TiSnTaS6 (space group P3m1, No. 156); optB88-vdW; calculated E_gap: 0.00 eV
CuAu2Sn4 (space group R-3m); r2SCAN; calculated E_gap: 0.00 eV
RbCuC2 (space group P4/mmm); rSCAN; calculated E_gap: 2.00 eV
PtS2 (space group R-3m, No. 166), pressurized to 6 GPa; HSE06+D3; calculated E_gap: 1.53 eV; vs lab value: PtS2 (P-3m1) at ambient pressure: band gap 0.7 eV (powder, quoted from Hulliger)